Calculated properties

- Be₂Si₂NAs₃ (C2, #5): MS-PBEl V/N 16 Å³/atom
- Li₂TiO₃ (C2/c, #15): SevenNet-l3i5 (machine-learned potential) V/N 9 Å³/atom
- YCr₂O₆ (P-31m, #162): DFT (r2SCAN) V/N 11 Å³/atom
- MgLa₄Ag₂Cu (C2/m, #12): DFT (PBEsol) V/N 26 Å³/atom
- TiVC (R3m): DFT (PBEsol) V/N 12 Å³/atom
- AgCu6 (Immm): EAM (force field) V/N 13 Å³/atom
- Ru₅Ni (R32, #155): DFT (PBEsol) V/N 13 Å³/atom
- PbTi₂SnO₆ (Amm2, #38): DFT (PBEsol) V/N 13 Å³/atom
- HfPd₄Al₃ (R-3m, #166): DFT (r2SCAN) V/N 15 Å³/atom
- ScOCl (Pmmn, #59): r2SCAN+rVV10 V/N 18 Å³/atom
- Ba2MgO3 (C2/c): rigid-ion Morse (force field) V/N 18 Å³/atom
- Na₂Li₂HfO₄ (P-1, #2): DFT (PBEsol) (remark: doubtful: it relaxed to a cell whose proportions differ from the given one's by over 8%) V/N 12 Å³/atom
- NaCl-type LuSe: hybrid DFT (HSE06) V/N 22 Å³/atom [experimental value: volume 21.67 Å³/atom (diffraction)]
- Ti₆TlSnC₂ (Fm-3m, #225): DFT (r2SCAN) V/N 15 Å³/atom
- BaSr₃Ta₄Ir₄ (I4mm, #107): DFT (r2SCAN) V/N 26 Å³/atom
- GaAlCl4 (P21/c): DFT (PBEsol) V/N 26 Å³/atom
- K₃InBr₄ (I4/mmm, #139): r2SCAN-L V/N 36 Å³/atom
- V₃SbRh₁₂ (Im-3m, #229): PET-OMAD-S (machine-learned potential) V/N 14 Å³/atom
- ScPd6Ge2 (P-62m): hybrid DFT (HSE06) V/N 15 Å³/atom
- BaSiTe₃ (P-1, #2): DFT (PBEsol) V/N 35 Å³/atom
- CaZnSi₂N₄ (I-4, #82): N12 V/N 11 Å³/atom
- TaMo3Se4S2Te2 (Cm): r2SCAN+D3(BJ) V/N 21 Å³/atom
- Al₃InGa₄P₆Sb₂ (Pm, #6): PET-OMat-S (machine-learned potential) V/N 24 Å³/atom
- Sc2TiZn6 (P6/mmm): PET-OMat-S (machine-learned potential) V/N 17 Å³/atom